| formula | symmetry | case | method | enthalpy of formation [eV/atom] | measured |
|---|---|---|---|---|---|
| PdPtP4 | P21/c, monoclinic | - | r2SCAN+rVV10 | -0.6 | - |
| LiNb3O8 | P-62m | - | HSE06 | -2.6 | - |
| TeSe5 | P2, monoclinic | - | optB86b-vdW | 0.0 | - |
| L12 MnZn3 | Pm-3m, cubic | - | r²SCAN | -0.1 | - |
| YRuGeSb | Immm, orthorhombic | - | r²SCAN | -0.6 | - |
| Cs4MgZnO4 | I222 | - | r²SCAN | -1.6 | - |
| LiGaSiO4 | I-4, tetragonal | - | HSE06 | -2.5 | - |
| Ba2Cu3Ag | Pmm2 | - | r²SCAN | -0.1 | - |
| NbAlB2 | P-6m2, hexagonal | - | r²SCAN | -0.4 | - |
| Na3AlF6 (sodium hexafluoroaluminate) | Ia-3d, cubic | treated as non-magnetic | r2SCAN+rVV10 | -3.3 | Na3AlF6 (cryolite, P21/c): formation enthalpy = -3318 kJ/mol (298 K) |
| Bi4BrCl3 | Cm, monoclinic | - | r2SCAN+D4 | -0.7 | - |
| Sr2PtCuAs2 | P-6m2 | - | r²SCAN | -1.0 | - |
| NaBePO4 (sodium beryllium phosphate) | R3c, rhombohedral | - | r2SCAN+rVV10 | -2.6 | - |
| Ca3B2N4 | Cmce, orthorhombic | - | r²SCAN | -1.4 | Ca3B2N4 (phase not stated): formation enthalpy = -1062.1 kJ/mol (298 K, oxide melt solution calorimetry) |
| RbIn2Ga2P2 | Immm, orthorhombic | - | r²SCAN | -0.3 | - |
| Y2Zn17 | R-3m, rhombohedral | - | r²SCAN | -0.3 | formation enthalpy = -533 kJ/mol (298 K, Zn vapour pressure) |
| KAuS2 | C2/m | - | r2SCAN+rVV10 | -0.6 | - |
| NaLi2NbSe4 | C2, monoclinic | - | r2SCAN+rVV10 | -1.1 | - |
| Li2CdS2 | P-3m1, trigonal | - | r2SCAN+rVV10 | -1.2 | - |
| RbP4N7 | Pnma | - | r²SCAN | -0.6 | - |
| HoPd2Ge2 | P4/nmm | - | PBEsol | -0.8 | - |
| PdAuSb2 | P-3m1, trigonal | - | r²SCAN | -0.2 | - |
| Cs2Te3 | Cmc21, orthorhombic | - | r²SCAN | -0.9 | - |
| TaP (tantalum phosphide) | I41md, tetragonal | - | r²SCAN | -1.0 | - |